PBEsol run on YNi2TaO6 (R3), on the lattice of ScNi2TaO6 finished: bulk modulus K = 203 GPa
rev-vdW-DF2 run on AlSe2 (P1) finished: volume = 24.4 Å³ per atom
PBEsol run on ScTlS2 (R-3m) finished: computed energy gap = 0.64 eV [observed: ScTlS2 (P63/mmc): band gap 1.51 eV (optical)]
PET-MAD-S 1.6 (machine-learned potential) run on In2Al5As6Sb (R3m), +1.5% uniaxial strain along [1-100] finished: energy difference ΔE with respect to the unstrained lattice = 1.494 meV per atom, tension-positive uniaxial stress = 1.274 GPa
r2SCAN run on Pb6Cd4Se4TeS5 (Pm) finished: E_f = -0.63 eV/atom
PBEsol run on strontium hexafluoroplumbate(IV) (R-3), on the lattice of SrSnF6 finished: nearest-neighbor distance averaged over all atoms = 2.120 Å, average of the 6 shortest interatomic distances from the Pb site = 2.080 Å
BEEF-vdW run on TiNi2In (P4/mmm) finished: density of states within about 0.2 eV of the Fermi energy = 0.622 states/eV per atom, average vF = 3.277 10⁵ m/s
rMS-RPBEl run on VMoCr2C2 (Pm) finished: density of states within about 0.2 eV of the Fermi energy = 0.727 states/eV per atom
r2SCAN+D3(BJ) run on C12H10Br2CdN2O4 (P-1) finished: E_f = -0.44 eV/atom
r2SCAN run on NbRuGe (P-6m2) finished: computed energy gap = 0.00 eV
PBEsol run on MgCd2Hg2Se5 (C2) (remark: doubtful: it relaxed to a cell whose proportions differ from the given one's by over 8%) finished: total energy with respect to the I-4m2-ordered phase = 2.278 meV per atom
PBEsol run on Rh2CoPtAl4 (R-3m), +2% biaxial strain in the (0001) plane finished: density of states within about 0.2 eV of the Fermi energy = 0.488 states/eV per atom, spin polarisation near the Fermi level = 20.32 %, largest local spin magnetic moment μ_spin = 0.671 μB, energy difference ΔE with respect to the unstrained lattice = 12.11 meV per atom, average of the two in-plane principal stresses (tension taken as positive) = 7.395 GPa
PET-OMat-S (machine-learned potential) run on InNaS (R-3m) finished: volume = 30.2 Å³ per atom
LAK run on WRu2Ni (P4/mmm) finished: volume = 13.9 Å³ per atom
r2SCAN run on LuScNb2Si2 (Ima2) finished: E_f = -0.69 eV/atom
BEEF-vdW run on Pb2CaNP (P4/mmm) finished: volume = 24.1 Å³ per atom
Stillinger-Weber (force field) run on ordered ZnS0.75Te0.25 (Pm) finished: bulk modulus K = 86 GPa
LAK run on CoPdSi4 (P4/mmm) finished: volume = 14.3 Å³ per atom
HSE06 run on Ca2FeMoO6 (Fm-3m) finished: net magnetic moment μ = 0.00 μB per atom [observed: Ca2FeMoO6 (monoclinic double perovskite, P21/c): saturation moment per atom 0.37 μB (ceramic, SQUID magnetometry)]
PBEsol run on PbZn2O3 (Immm) finished: Debye temperature from elastic constants = 339.3 K
HSE06 run on CrB-type zirconium monosilicide, -2% uniaxial strain along [001] finished: computed energy gap = 0.00 eV [observed: unstrained ZrSi (B27, Pnma): band gap 0 eV (metallic, no gap)]
PBEsol run on Ti6In2N (P4/mmm) finished: volume = 15.7 Å³ per atom
PBEsol run on Sc2MnZn (Cmmm), spins 120° spiral finished: net magnetic moment μ = 0.00 μB per atom
r2SCAN run on Y4As3Bi (Cmmm) finished: volume = 26.3 Å³ per atom